Computed values

1. GdSF (gadolinium fluorosulfide) (space group P4/nmm, No. 129): B3LYP calculated bandgap energy 2.36 eV [measured: band gap = 2.53 eV (optical absorption edge)]
2. CuLa3O6 (space group P2/m, No. 10): r²SCAN+D3(BJ) calculated bandgap energy 1.13 eV